Calculated properties

PBE+D3(BJ) predicts that a two-dimensional structure of S4Se2W3 (No. 8) (3 layers) (remark: doubtful) has an ionization energy of 4.19 eV. HSE06@PBE gives a two-dimensional structure of Bi2Te3 (bismuth telluride) (No. 166) (2 layers) an ionization energy of 5.08 eV. Experimentally, Bi2Te3 (R-3m) has an ionisation energy of 5.3 eV (photoemission threshold). DFT-PBE gives the (110) surface of TiNiSi (F-43m) (7.8 Å film) an ionization energy of 4.06 eV. DFT-PBEsol predicts that ordered InP0.6As0.4(11-20) surface (No. 160) (4.2 Å film) has an ionization energy of 5.27 eV. WC gives a film with its surfaces parallel to the (10-10) planes of AsKSn (about 7 Å thick) an ionization energy of 3.19 eV. HSE06+D3(BJ) gives ordered Cd0.5Hg0.5Se0.5Te0.5(11-20) surface (No. 160) (6.7 Å film) an ionization energy of 5.73 eV. r2SCAN+D3(BJ) predicts that a two-dimensional structure of ordered In0.5Ga0.5Se (No. 160) (3 layers) (remark: doubtful) has an ionization energy of 5.98 eV. DFT-r2SCAN predicts that orthorhombic perovskite magnesium metagermanate(001) surface (7.4 Å film) has an ionization energy of 6.99 eV. rSCAN predicts that the (100) surface of ZrSe2 (Pca21) (10.0 Å film) has an ionization energy of 4.27 eV. In experiments on ZrSe2 (P-3m1), the ionisation energy is 6.12 eV (single crystal, (001) face, photoemission). DFT-PBE predicts that the (10-11) face of Rb2O (rubidium oxide) (No. 166) (10.9 Å film) has an ionization energy of 1.77 eV. HSE06@PBE gives AlAsGa2P2(11-20) surface (No. 156) (7.9 Å film) an ionization energy of 5.78 eV. HSE03 gives the point defect V_S^{0} in a sheet of ordered InSe0.5S0.5 (36-atom cell) an ionization energy of 5.95 eV. r2SCAN+rVV10 gives a two-dimensional structure of BrCdI (No. 156) (1 layer) (remark: doubtful) an ionization energy of 6.79 eV. DFT (LDA) gives a film with its surfaces parallel to the (010) planes of MgO3Zn2 (about 15 Å thick ({110} on the underlying cubic axes), with Cd for the outermost Zn) an ionization energy of 5.77 eV. LAK predicts that ordered In0.5Ga0.5Sb(11-20) surface (No. 156) (9.1 Å film) has an ionization energy of 4.91 eV. DFT-PBEsol gives ordered Hg0.5Zn0.5Se0.5Te0.5(11-20) surface (No. 156) (8.6 Å film) an ionization energy of 5.43 eV. DFT (LDA) predicts that the (11-20) face of YAlO3 (yttrium orthoaluminate) (No. 167) (5.3 Å film) has an ionization energy of 6.60 eV. r2SCAN+D3(BJ) predicts that AsGaIn2P2(100) surface (No. 44) (8.2 Å film) has an ionization energy of 5.33 eV. DFT-PBEsol predicts that a two-dimensional structure of GeIPSn has an ionization energy of 5.14 eV. PBE+D3(BJ) predicts that a two-dimensional structure of SSeZr (No. 156) (2 layers) (remark: doubtful) has an ionization energy of 5.78 eV. RPBE gives the point defect Si_B in a sheet of BN (boron nitride) (1 in 16) an ionization energy of 4.55 eV. DFT-PBE gives the (11-20) surface of Y2Pt2BiSb (R3m) (4.7 Å film) an ionization energy of 3.48 eV. DFT-PBE predicts that the (110) surface of chalcopyrite CdSiAs2 (I-42d) (8.5 Å film) has an ionization energy of 5.08 eV. DFT-r2SCAN predicts that ordered Hf0.5Ti0.5O2(001) surface (No. 13) (10.2 Å film) has an ionization energy of 6.34 eV. DFT-r2SCAN predicts that a two-dimensional structure of BiGeSbTe4 (No. 160) (1 layer) (remark: doubtful) has an ionization energy of 5.33 eV. DFT-r2SCAN gives AsO6PbSb(11-20) surface (No. 149) (5.2 Å film) an ionization energy of 7.07 eV. PBE+D3 gives ordered Cd0.5Zn0.5S(11-20) surface (No. 156) (3.9 Å film) an ionization energy of 6.14 eV. DFT (LDA) gives InO3Sc(0001) surface (No. 148) (18.9 Å film) an ionization energy of 6.53 eV. DFT-PBEsol gives the (11-20) surface of B2NP (R3m) (8.7 Å film) an ionization energy of 4.87 eV. PW91 gives rutile titanium dioxide(001) surface (No. 136) (7.4 Å film) an ionization energy of 5.76 eV. Experiment gives the (001) surface of TiO2 (P42/mnm) an ionisation energy of 7.36 eV (single crystal, (001) face, photoelectron spectroscopy). optB86b-vdW predicts that a two-dimensional structure of GeH (germanium monohydride) has an ionization energy of 4.98 eV. HSE03 gives C2Si(11-20) surface (No. 156) (8.8 Å film) an ionization energy of 5.08 eV.